DFT results

At the r2SCAN meta-GGA level, CoNaP2O7 (space group C2) shows a net magnetic moment μ of 0.00 Bohr magnetons per atom.
At the vdW-DF-C09 level, HfNF (space group F-43m) shows a wavenumber of the lowest-lying optical phonon at the Brillouin zone centre (negative if imaginary) of 213.1 cm^-1.
According to r2SCAN meta-GGA, an isolated sheet of SnGeSSe3 (remark: doubtful) has an ionization energy of 6.07 eV.
At the DFT (PBEsol) level, Tl3SbS3 (space group R3m) (uniaxial [11-20] strain of +2.25%) shows a cell length c of 7.300 Å, a crystal density of 7.309 g/cm^3, an average nearest-neighbour interatomic distance of 2.685 Å, a shortest Sb–X distance (X in the first shell) of 2.454 Å, a distance from Sb to its farthest first-shell neighbor of 2.458 Å and an average lateral strain of -0.646 %. Experiment gives unstrained Tl3SbS3 (R3m) a = 9.519, c = 7.364 Å (diffraction).
According to HSE06@PBE, lithium hydrogen difluoride (LiHF2) (space group R-3m) has a calculated band-gap energy of 10.27 eV.
According to PET-MAD-S 1.6 (machine-learned potential), AlZn (space group Cm) has a volume per atom of 15.3 Å³/atom.
At the MACE-MPA-0 (machine-learned potential) level, HfY2BaO6 (space group R32) shows a volume per atom of 15.7 Å³/atom.
According to rigid-ion Morse (force field), BaSrTi2O6 (space group Imm2) (remark: doubtful) has a volume per atom of 12.5 Å³/atom.